{"formula": "MoW2N6 (molybdenum tungsten nitride)", "sg": "#21", "xc": "r²SCAN+D3(BJ)", "highest zone-centre vibration of the computed cell [cm⁻¹]": 1198, "energy of mixing from WN2 and MoN2 in the P6422 structure [meV/atom]": 2.905}
{"formula": "intermetallic HfPd", "sg": "#129", "xc": "PBEsol+SOC", "remark": "doubtful", "mean Fermi velocity [10⁵ m/s]": 2.731}
{"formula": "Ag2WSe4", "sg": "I-42m", "xc": "rev-vdW-DF2", "hole mass (harmonic mean over directions) [m_e]": 0.729}
{"formula": "ZrS2 (zirconium sulfide)", "sg": "#166", "case": "-1.5% biaxial strain in the (0001) plane", "xc": "HSE06+D3(BJ)", "theoretical band gap [eV]": 1.5, "observed": "unstrained ZrS2 (P-3m1): band gap 1.78 eV (single crystal, optical absorption)"}